{"formula": "Tl₃AsTe₃", "sg": "R3m", "xc": "r²SCAN+rVV10", "volume per atom [Å3/atom]": 34.9}
{"formula": "BaZnO₂", "sg": "P3₁21", "xc": "HSE06", "computed lowest direct bandgap [eV]": 4.00}
{"formula": "Na₆ZnO₄", "sg": "P6₃mc", "xc": "r2SCAN", "density [g/cm3]": 3.11, "energy above the lowest-energy combination of other phases [meV atom⁻¹]": -7, "crystal binding energy relative to isolated atoms [eV per atom]": 3.22}
{"formula": "BaNdO(BO₃)", "sg": "Amm2", "xc": "r2SCAN", "volume per atom [Å3/atom]": 15.3}
{"formula": "NaPb₃SbS₅", "sg": "P1", "xc": "r²SCAN with spin-orbit coupling", "r2SCAN Rashba coefficient α_R at the valence band maximum [eV Å]": 0.66, "valley splitting Δ_v of the valence band edge at the r²SCAN level [meV]": 0.000}
{"formula": "SrCaPb₂S₄", "sg": "P4mm", "xc": "r2SCAN", "conduction-band effective mass [m0]": 0.31}
{"formula": "SnNbS2", "sg": "P63/mmc", "xc": "r²SCAN, from the Fermi surface", "average plasma frequency [eV]": 4.22}
{"formula": "Na2CuP", "sg": "Cmcm", "case": "gap: own, wavelength: 589, thickness: 500", "xc": "r²SCAN+rVV10 with independent particles and r²SCAN+rVV10's gap", "IPA optical dielectric constant": 9.83}
{"formula": "RbHS", "sg": "P4/nmm", "xc": "HSE06", "computed lowest direct bandgap [eV]": 4.36}
{"formula": "CaRh₆Si₄", "sg": "P6̄m2", "xc": "r2SCAN", "net spin moment [μB/atom]": 0.00}
{"formula": "γ-AgI", "xc": "LDA", "density [g/cm3]": 6.09, "expt.": "density = 5.67 g/cm³ (sphalerite)"}
{"formula": "ThPt₂B₂C", "sg": "I4/mmm", "xc": "anisotropic Eliashberg theory in PBEsol", "T_c (aniso. Eliashberg) [K]": 9.8, "expt.": "superconducting temperature = 6.5 K (at the onset, by electrical resistance and magnetisation, on a polycrystal)"}
{"formula": "MgHgO₂", "sg": "R3̄m", "case": "temperature: 300, bands: hse06, carriers: holes, doping: 19", "xc": "strained cells' stresses (r²SCAN)", "AMSET input longitudinal modulus [GPa]": 147}
{"formula": "LaMgGeH", "sg": "P4/nmm", "case": "temperature: 300", "xc": "PET-OMat, anharmonic (SCPH), static frequency at 300 K, on a structure that the potential relaxed and DFT didn't", "static frequency of the lowest Γ-point optical phonon at 300 K from SCPH with a machine-learned potential [cm-1]": 95}
{"formula": "Na₂LiICl₄", "sg": "C2/m", "xc": "G₀W₀@r²SCAN (with r²SCAN's spin-orbit coupling added)", "computed E_g^dir (G0W0+SOC) [eV]": 3.86, "computed difference between the direct and fundamental band gaps (G0W0+SOC) [eV]": 0.04}
{"formula": "TiPN₃", "sg": "C2/c", "case": "ISPIN = 1", "xc": "r2SCAN", "density [g/cm3]": 3.83, "crystal binding energy relative to isolated atoms [eV per atom]": 5.58}
{"formula": "Ca₂NF", "sg": "R3̄m", "xc": "GW (G₀W₀@r²SCAN)", "computed energy gap [eV]": 3.58}
{"formula": "YbNi₂P₂", "sg": "I4/mmm", "xc": "PBEsol", "electrical resistivity of a square nanowire 8 nm wide at 300 K [micro-ohm cm]": 15.9}
{"formula": "Ba₂(NO₃)(OH)₃", "sg": "P6̄2m", "xc": "r2SCAN", "electronic part of the relative permittivity at the r²SCAN level": 2.78}
{"formula": "Sr2SnS3F2", "sg": "Pnma", "xc": "HSE06", "computed energy gap [eV]": 3.21, "expt.": "Sr2SnS3F2 (orthorhombic): band gap = 3.06 eV"}
{"formula": "AgPO₃", "sg": "P2₁/c", "case": "ISPIN = 1", "xc": "r²SCAN+rVV10", "density [g/cm3]": 4.44, "crystal binding energy relative to isolated atoms [eV per atom]": 4.73}
{"formula": "Li₂MgHfS₄", "sg": "I4̄", "xc": "r2SCAN", "maximum phonon frequency ω_max at the Gamma point (no NAC) [cm-1]": 377, "dominant Raman peak position (120–400 cm⁻¹ window) [cm-1]": 377, "scattering efficiency S of the strongest band at Raman shifts from 120 to 400 cm⁻¹ [10⁻⁹ per cm and steradian]": 135.8, "Raman efficiency summed over all non-longitudinal modes between 120 and 400 cm⁻¹ [10⁻⁹ per cm and steradian]": 468.5, "area of the most intense Raman band in the 120–400 cm⁻¹ range as a percentage of the full-spectrum area [%]": 29}
{"formula": "MgZrTc4", "sg": "F-43m", "xc": "r2SCAN", "heat of formation [eV per atom]": -0.14}
{"formula": "Pd₂BiTe", "sg": "P6̄m2", "xc": "r²SCAN+rVV10, for the best-conducting or the mean polarisation", "lowest plasmon energy for the most conductive or the average polarisation [eV]": 15.32}
{"formula": "Li₉Y", "sg": "P4/mmm", "xc": "r2SCAN", "density [g/cm3]": 1.14, "energy above the lowest-energy combination of other phases [meV atom⁻¹]": 42, "crystal binding energy relative to isolated atoms [eV per atom]": 1.79, "total DOS at the Fermi energy [per eV per atom]": 0.51}
{"formula": "ReGa₃", "sg": "Cmmm", "xc": "r2SCAN", "heat of formation [eV per atom]": -0.10}
{"formula": "Bi₂Ge₂S₅", "sg": "P3̄m1", "xc": "HSE06", "computed energy gap [eV]": 1.00}
{"formula": "Hf₃Rh₃Ge₂As", "sg": "P6̄2m", "xc": "r2SCAN", "density [g/cm3]": 12.04, "crystal binding energy relative to isolated atoms [eV per atom]": 6.05, "total DOS at the Fermi energy [per eV per atom]": 0.491}
{"formula": "Hg₄ZrCl₅", "sg": "Cmmm", "xc": "r²SCAN+D4", "heat of formation [eV per atom]": -1.17}
{"formula": "CsAuHg", "sg": "P6̄m2", "xc": "optB86b-vdW", "heat of formation [eV per atom]": -0.30}
{"formula": "Ba₂HfTe₂Se₂", "sg": "Pnma", "xc": "r2SCAN", "ε_∞": 5.91}
{"formula": "SrZnAl₂Si", "sg": "I4mm", "xc": "PBEsol", "bulk resistivity at room temperature [micro-ohm cm]": 25.9}